Simulation summary

Au$_{2}$WS$_{4}$ [No. 111], two-dimensional structure, layer count 1 / PBE+D3(BJ) / electron affinity χ 3.91 eV
(001) zirconium disulfide surface [No. 14], 9.3 Å thick layer / DFT-r2SCAN / calculated band gap 1.35 eV [experimental value: bulk ZrS2 (P-3m1): band gap = 1.82 eV]
SnGeC$_{2}$ [No. 156], antimony incorporated on the germanium sublattice (SbGe) (site 1 of 2), 25% Sb-doped / r2SCAN+rVV10 (remark: doubtful) / net spin magnetization integrated over the cell 0.133 μB / highest spin magnetic moment among all atomic sites 0.022 μB
Sn$_{4}$S$_{4}$SeTe$_{3}$ [No. 8], neutral antisite selenium on the tin sublattice (SeSn) (next to 4 S, 1 Se and 1 Te), 24-atom supercell / r2SCAN+SOC / DOS within ~0.4 eV of E$_{F}$ 0.174 states/eV per atom
CaB$_{2}$SnO$_{6}$ [No. 148] / GW (G₀W₀@PBEsol) / calculated band gap 6.32 eV
(001) α-tellurium dioxide surface, 9.3 Å thick layer / DFT-HSE06 / electron affinity χ 2.47 eV
(110) B2 MgSc surface, 7.6 Å thick layer / DFT-r2SCAN / avg. NN distance r$_{NN}$ 3.064 Å / slab thickness between the outermost nuclei 5.144 Å / shortest interatomic distance 3.009 Å
zinc-blende SiGe [F-43m], (110) surface, 9.9 Å film, hydrogen-capped / DFT-PBE / electron affinity χ 3.44 eV
(100) CaMnZn$_{2}$ surface [No. 129], 8.1 Å thick layer / DFT (LDA) / work function φ 1.88 eV
V [Im-3m] / DFT-PBEsol / a 2.960 Å / density 6.525 g cm⁻³ / avg. NN distance r$_{NN}$ 2.563 Å / mean separation ⟨d⟩ between vanadium and its 8 closest neighbors 2.563 Å [experimental value: a = 3.03 Å (bcc), density = 5.96 g/cm³ (cubic)]
LaNiSi [No. 109], zinc incorporated on the nickel sublattice (ZnNi), (001) biaxial strain ε$_{∥}$ = -1.5% (ordered-cell indexing), 1 of 10 sublattice sites / DFT-PBEsol / DOS within ~0.4 eV of E$_{F}$ 0.791 states/eV per atom
Heusler LiAg$_{2}$In [No. 225], neutral vacancy on the indium sublattice (VIn), 32-atom cell, μ$_{i}$ = μ$_{i}$(pure element) / MS2 (remark: doubtful: it includes the strain energy of another functional's geometry) / E$_{form}$ 1.87 eV
TiSnO4 [Cmmm], (010) surface, 13.4 Å film / DFT-PBE / electron affinity χ 5.47 eV
(10-11) GST124 surface [No. 166], 3.7 Å thick layer / DFT-PBE / work function φ 4.79 eV
lithium bismuthide [No. 194], neutral vacancy on the bismuth sublattice (VBi), 24-atom supercell / PBE0 (remark: doubtful) / calculated widest band gap in the vicinity of the Fermi level 0.930 eV / net spin magnetization integrated over the cell 0.000 μB / highest spin magnetic moment among all atomic sites 0.000 μB [experimental value: undoped Li3Bi (Fm-3m): band gap = 0.7 eV (thermal gap)]
MgCd$_{2}$Te$_{3}$ [No. 156] / DFT-PBE / a 4.646 Å / cell length c 11.35 Å / density 4.947 g cm⁻³ / avg. NN distance r$_{NN}$ 2.836 Å / shortest interatomic distance 2.818 Å
molybdenum diarsenide [No. 139], neutral vacancy on the arsenic sublattice (VAs), As-rich case, periodic cell with 27 atoms / DFT (LDA) (remark: doubtful: it includes the strain energy of another functional's geometry) / E$_{form}$ -1.36 eV
Sn2SiGeO8 [Immm] / DFT-PBEsol / bulk modulus 225 GPa
NaLiTaNbO$_{6}$ [No. 146] / MACE-MPA-0 (machine-learned potential) / mixing enthalpy with respect to R3 NaLiTa$_{2}$O$_{6}$ and R3 NaLiNb$_{2}$O$_{6}$ -0.748 meV atom⁻¹
Pb$_{3}$GeI$_{8}$, two-dimensional structure / PBE+D3 / electron affinity χ 3.80 eV
ZnTe [P6422], (10-10) surface, 13.5 Å film / DFT-PBE (remark: doubtful: it includes the strain energy of another functional's geometry) / surface formation energy 0.32 J m⁻² [experimental value: ZnTe (F-43m): surface energy = 0.56 J/m² ((110) face, fracture energy, fracture experiments)]
TiTaAl6 [P4/mmm], neutral Ti vacancy, 32-atom cell / DFT-r2SCAN / avg. 1NN radial relaxation around the defect (+ outward, − inward) -0.010 Å / maximum host-atom displacement 0.113 Å
In$_{3}$P$_{2}$As [No. 119], sulfur incorporated on the arsenic sublattice (SAs), 1-in-5 replacement / SevenNet-0 (machine-learned potential) / energy of substitution -0.55 eV
TiCu [No. 62] / EAM (force field) (remark: doubtful: it relaxed to a cell whose proportions differ from the given one's by over 8%; without LO-TO splitting) / highest phonon wavenumber at q = 0 (without LO–TO splitting) 292 1/cm
Ag3AsS3 [R3c] / DFT-PBE / calculated widest band gap in the vicinity of the Fermi level 0.921 eV / calculated energy gap between occupied and unoccupied states 0.921 eV [experimental value: optical gap = 2.01 eV (with the transitions taken as indirect, at an unstated temperature, from a Tauc plot)]
LiAlO2 [P41212], (001) surface, 9.4 Å film / PBE+D3 / electron affinity χ 2.56 eV
InAl3P3As [Cm] / HSE06@PBE / calculated band gap 1.99 eV
KZnBi [No. 129] / DFT-HSE06 / calculated energy gap between occupied and unoccupied states 0.000 eV
Ga$_{4}$TeSe$_{3}$ [No. 156] / r2SCAN+D3(BJ)-ATM (remark: doubtful: it includes the strain energy of another functional's geometry) / formation energy -0.59 eV atom⁻¹
(10-10) WMoC$_{2}$ surface [No. 164], 7.6 Å thick layer / DFT-PBEsol / work function φ 4.87 eV
FeOCl [P2/c], Se substituting for Cl, 1 in 12 / r2SCAN+rVV10 / calculated widest band gap in the vicinity of the Fermi level 0.405 eV / calculated energy gap between occupied and unoccupied states 0.405 eV [experimental value: undoped FeOCl (Pmmn): band gap = 1.9 eV]
Ga$_{2}$ScInO$_{6}$ [No. 146], neutral vacancy on the indium sublattice (VIn), 40-atom supercell / DFT-r2SCAN / net spin magnetization integrated over the cell 3 μB / highest spin magnetic moment among all atomic sites 0.509 μB